We ran PBEsol on Cd3GeS3Te (space group Amm2) and found that its mean atomic volume is 25.3 Å³ per atom.
We ran PET-OMat-S (machine-learned potential) on Ta3Ru3Pd2 (space group Pmmm, #47) (-0.75% equibiaxial strain in (100)) and found that its mean atomic volume is 15.5 Å³ per atom.
When LaCuO2 (space group P63/mmc) is calculated with PBEsol, the mean atomic volume is 17.7 Å³ per atom. In the lab, LaCuO2 (R-3m) shows a volume of 18.10 Å³/atom (diffraction).
We ran PBEsol on RbGeBi (space group P63mc, #186) and found that its mean atomic volume is 35.3 Å³ per atom.
We ran SevenNet-l3i5 (machine-learned potential) on TiCoCu (space group I4mm, #107) (at 5 gigapascals) and found that its mean atomic volume is 12.2 Å³ per atom.
When CdSe (space group P42/mnm, #136) (+4.5% equibiaxial strain in (100)) is calculated with PBEsol, the mean atomic volume is 29.6 Å³ per atom. In experiments on unstrained CdSe (P63mc), the volume is 28.05 Å³/atom (diffraction).
We ran MACE-MPA-0 (machine-learned potential) on NbVF6 (space group I4/mmm, #139) (+2% equibiaxial strain in (110)) and found that its mean atomic volume is 17.7 Å³ per atom.
When MgCdHgTe3 (space group C2221, #20) is calculated with PET-MAD-S 1.6+D3(BJ) (machine-learned potential), the mean atomic volume is 34.1 Å³ per atom.